CsCl-type CoBe by DFT (r2SCAN) -> atomic volume 9 Å³ per atom; vs lab value: volume = 8.85 Å³/atom (diffraction)
Rb₃Al₂AsSe₃ (#62) by r2SCAN+rVV10 -> bulk elastic modulus 22 GPa
Na₃O(N₃) (#127), (001)-oriented surface by r2SCAN+rVV10 -> surface energy 0.4 J m-2
ordered Mg₀.₂Zn₀.₈Te (#82) by r2SCAN+rVV10 -> bulk elastic modulus 49 GPa
Mg₁₅BeSn₁₆P₃₂ (#81) by r2SCANh -> ρ 3.45 g/cm³, formation energy ΔE_cp relative to the most competing phases 8 meV per atom
tetragonal sodium tetrathioantimonate, element: Na, temperature: 600, vacancies: 2 by PET-MAD corrected by r2SCAN, by classical dynamics (remark: from a line fitted to a curved Arrhenius plot) -> Arrhenius activation energy of sodium diffusivity with 2% of sodium sites unoccupied from MD simulations using a DFT-corrected machine-learning potential 0.16 eV
Cs₂TcO₃F₃ (#156) by r2SCAN+rVV10 -> atomic volume 18 Å³ per atom
NaInSn₃Se₂S₆ (#164) by r2SCAN+rVV10 -> shear modulus G 20 GPa, Young's modulus E 50 GPa
CsSc₃Sb₂Te₂ (#166) by r2SCAN+rVV10 -> total magnetic moment per atom 0.0 μB/atom
Sr₂CoGeO₆ (#139) by r2SCAN+U (remark: the crystal is unstable) -> reaction energy for O₂ evolution -6.87 eV per molecule
W₂Ru₃Os₃ (#164) by DFT-PBEsol -> shear modulus G 210 GPa, Young's modulus E 531 GPa
GaTaMo₂Te₃ (#11) by r2SCAN+rVV10 -> total magnetic moment per atom 0.0 μB/atom
MoGaAl (I41md), (116) surface by DFT (r2SCAN) -> surface energy 2.0 J m-2
Co₄(HPO₂Cl)(H₂PO₂)₃Cl₄·4H₂O (#1), scheme: MBD-FI, parts: layers by HSE06+MBD-FI (on r2SCAN+U+rVV10's structures) -> exfoliation energy E_exf from HSE06 with the MBD-FI dispersion correction 6.9 meV/Å²
La₄RhTe₃ (#214) by r2SCAN+rVV10 -> total magnetic moment per atom 0.1 μB/atom
Ti₆Sn₄W₃MoO₃₂ (#1) by G₀W₀@r2SCAN -> quasi-particle gap from single-shot GW 3.70 eV
PbMg₂SnO₆ (#146), lithium-on-magnesium substitution by derived from HSE06, and from the study of a defect (r2SCAN, against HSE06's band edges, with one trapped carrier's self-interaction removed) -> ΔE between dopant acceptor level E_A and nearest band edge 1.15 eV
HfInB (P-3m1) by DFT (r2SCAN) -> atomic volume 16 Å³ per atom
Sr3LaO4 (P4/mmm), (111) surface by r2SCAN+rVV10 -> work function φ 2.8 eV
AgZnInTe3 (Cm) by hybrid DFT (HSE06) -> calculated band gap E_g 1.0 eV
Zr₂TaAlC₂ (#194) by DFT (r2SCAN) -> atomic volume 15 Å³ per atom
AgPt3F16 (P-1) by DFT (r2SCAN) -> ρ 6.02 g/cm³, formation energy ΔE_cp relative to the most competing phases 1 meV per atom, cohesive energy (E_coh) 3.08 eV atom⁻¹, density of states at the Fermi level 0.40 per eV per atom
LiZr₃Zn₂N (#227) by DFT (r2SCAN) -> total magnetic moment per atom 0.2 μB/atom
Zr₈Ti₁₅GeO₄₇ (#1) by DFT (r2SCAN) -> total magnetic moment per atom 0.0 μB/atom
LaAuSe (P63/mmc) by r2SCAN+rVV10 -> calculated band gap E_g 0.0 eV
Rb₅AuSe₂ (#140) by DD-r2SCANH with spin-orbit coupling -> difference between the lowest direct and fundamental band gaps (E_dir − E_g) in DD-r2SCANH 0.00 eV
CaPdO₂ (#141) by r2SCANh -> atomic volume 12 Å³ per atom
HfGe₂O₆(100) surface (#15) by band alignment (HSE06, as a correction to r2SCAN+rVV10) (remark: about 0.7 eV less on a face of like energy) -> E_v(GaAs) − E_v (HSE06, lowest-energy facet) 3.90 eV
MgBeSc₂O₅ (#55) by DFT (r2SCAN) -> formation enthalpy -3.4 eV atom⁻¹
ErScNi (#62) by DFT (r2SCAN) (remark: 4f levels left out) -> calculated band gap E_g 0.0 eV
Ta₂Se₃ (#11) by DFT (r2SCAN) -> total magnetic moment per atom 0.0 μB/atom
Rb₂Ba₂₂Si₈O₃₉ (#83) by DFT (r2SCAN) -> total magnetic moment per atom 0.0 μB/atom